Calculated properties

HSE06 gives Mg2Cd5STe6 (R3m, #160) ((0001) biaxial strain, ε = -1.2%) a minimum optical phonon frequency ω_min at the Γ point (imaginary modes negative) of 17.39 cm^-1. r2SCAN predicts that In4Al2PSb5 (P3m1, #156) ((0001) biaxial strain, ε = +1.5%) has a lattice strain Δd/d0 of the (0001) planes of -0.705 %. Experimentally, CdSnO3 (R-3) has a band gap of 3.07 eV (ilmenite). HSE06 predicts that ilmenite CdSnO3 (R-3) has a calculated minimum direct band gap of 2.911 eV. BEEF-vdW predicts that FeSi-type RuGe (uniaxial strain ∥ [111]: +2%) (remark: without LO-TO splitting) has an ω_max(Γ) of 285 cm^-1. optB88-vdW predicts that Hf3S5Se (R3, #146) has a ΔHf of -1.80 eV per atom. HSE06 gives Nb4Cu (Fmmm, #69) a DOS within ~0.2 eV of EF of 0.724 states/eV per atom. GAM predicts that ScAl2N3 (I-4m2, #119) has a B0 of 163 GPa. rVV10 gives In3GaTe2Se2 (Cm) a Hill shear modulus of 11.99 GPa, an E_Hill of 30.86 GPa and a VRH Poisson's ratio of 0.286. AM05 gives Pd2PtSn4 (C2/m) (remark: doubtful: it includes the strain energy of another functional's geometry) a ΔHf of -0.47 eV per atom. PET-MAD-S 1.6 (machine-learned potential) gives NbGaN2 (P3m1) a volume per atom of 12.3 Å³/atom. r2SCAN gives HgGa4P4Te (R3m, #160) a lattice parameter a of 3.944 Å, a length of lattice vector c of 50.36 Å, a theoretical density of 5.367 g cm⁻³, an average nearest-neighbour interatomic distance of 2.406 Å, a shortest Ga nearest-neighbour distance of 2.368 Å and a distance from gallium to the furthest atom in its first coordination sphere of 2.614 Å. rigid-ion Morse (force field) gives ordered Sr0.5Ca0.5O (R-3m, #166) a Hill shear modulus of 52.00 GPa, an E_Hill of 132.0 GPa, an elastic constant C11 of 158.9 GPa, an elastic constant C12 of 54.12 GPa, an elastic constant C13 of 70.97 GPa and an elastic constant C33 of 147.1 GPa. LDA gives ordered Cd0.8Hg0.2Se (R3m, #160) a volume per atom of 27.7 Å³/atom. Experiment gives unstrained ZnS (F-43m) a volume of 20.51 Å³/atom (diffraction). PBEsol+U+D3(BJ)-ATM gives zincblende ZnS (F-43m, #216) (uniaxial strain ∥ [001]: -2%) a volume per atom of 18.9 Å³/atom. r2SCAN+SOC gives Pd4Ag3 (I4/mmm, #139) (remark: doubtful: it includes the strain energy of another functional's geometry) a ΔHf of -0.05 eV per atom. PET-OMAD-S (machine-learned potential) predicts that Sn3Si11 (R3m, #160) has a minimum optical phonon frequency ω_min at the Γ point (imaginary modes negative) of 35.28 cm^-1, an average κL at 300 K of 25.62 W m⁻¹ K⁻¹, a lattice thermal conductivity κ⊥ (normal to c) at 300 K of 30.77 W m⁻¹ K⁻¹, a lattice contribution to the c-axis thermal conductivity at 300 K of 15.33 W m⁻¹ K⁻¹ and an average κL at 300 K (isotopically pure) of 27.72 W m⁻¹ K⁻¹. MACE-MPA-0 (machine-learned potential) gives Ca2CuO4 (I4/mmm, #139) an elastic constant C44 of 58.66 GPa, a VRH Poisson's ratio of 0.289, a longitudinal wave velocity of the polycrystalline aggregate of 6.955 km/s, a polycrystalline transverse sound velocity of 3.790 km/s and a ΘD (elastic) of 546.9 K. PBEsol gives Hf2PbC (P6_3/mmc, #194) (remark: without LO-TO splitting) an ω_max(Γ) of 601 cm^-1. r2SCAN predicts that RuPt2Al4 (R-3m) (-2% uniaxial strain along [0001]) has an average Poisson strain of 0.525 %. r2SCAN+D3(BJ)-ATM predicts that Sr3TaVO8 (R3m, #160) (in the unit cell of Sr3VAsO8) (remark: without LO-TO splitting) has an ω_max(Γ) of 970 cm^-1. When unstrained ScCu2In (Fm-3m) is measured, the volume is 16.09 Å³/atom (diffraction). HSE06 gives Heusler ScCu2In (Fm-3m) (+1% biaxial strain in the (001) plane) a volume per atom of 16.6 Å³/atom. In the lab, Bi2S3 (Pnma) shows a smallest direct gap of 1.7 eV (electrodeposited film). HISS predicts that Bi2S3 (P21/c) has a calculated minimum direct band gap of 1.400 eV. DSH gives CaAlGaTe4 (Ama2, #40) a calculated bandgap energy of 1.76 eV. Experiment gives HfGa2 (I41/amd) a volume of 17.36 Å³/atom (diffraction). LDA gives HfGa2 (Cmcm, #63) a volume per atom of 17.0 Å³/atom. PET-OMat-S (machine-learned potential) gives Sc6Ga2N (Fm-3m, #225) a B0 of 81 GPa. When MgB2 (P6/mmm) is measured, the resistivity is 9.6 μΩ cm (polycrystal, 300 K) and the electron–phonon coupling constant is 0.9 (by McMillan's formula, from measured Tc and average phonon energy, mu* = 0.1 assumed). PBEsol gives AlB2-type MgB2 (P6/mmm, #191) a phonon contribution to the basal-plane electrical resistivity at 300 K of 5.881 μΩ-cm, a phonon resistivity ρph parallel to c at T = 300 K of 5.605 μΩ-cm, a λep of 0.593 and an electronic mean free path ℓ at 300 K of 19.41 nm. PBEsol predicts that ScZrRuRh (F-43m, #216) has a ΔHf of -0.78 eV per atom. SCAN+rVV10 predicts that CsHF2 (R-3m, #166) (remark: doubtful) has a direction-averaged hole mass mh (harmonic mean) of 3.521 mₑ. mBJ gives Ca2BiSbO6 (R-3, #148) an electron effective mass m* of 0.57 mₑ. HSE06 predicts that Nb2Ni4Al3Ge3 (I4/mmm, #139) has a volume per atom of 13.4 Å³/atom. HSE06 predicts that ordered MgSe0.25Te0.75 (R3m, #160) has a calculated bandgap energy of 2.81 eV. Experiment gives unstrained GaP (F-43m) an electron mobility of 150 cm²/(V s) (298 K). Experiment gives unstrained GaP (phase not stated) a hole mobility of 150 cm²/(V s) (298 K, intrinsic, nominal value). PBEsol on HSE06 bands + spin-orbit coupling gives wurtzite GaP ((11-20) biaxial strain, ε = -1.5%) an isotropic average of the electron mobility at T = 300 K of 293.7 cm² V⁻¹ s⁻¹, a mean electron mobility in the plane of strain at 300 K of 106.8 cm² V⁻¹ s⁻¹, a cross-plane electron mobility (normal to the strained plane, 300 K) of 667.5 cm² V⁻¹ s⁻¹, a μh (300 K, directional average) of 422.4 cm² V⁻¹ s⁻¹, a 300 K average hole mobility in the plane of the applied strain of 521.7 cm² V⁻¹ s⁻¹ and a hole mobility perpendicular to the strained plane at 300 K of 223.9 cm² V⁻¹ s⁻¹.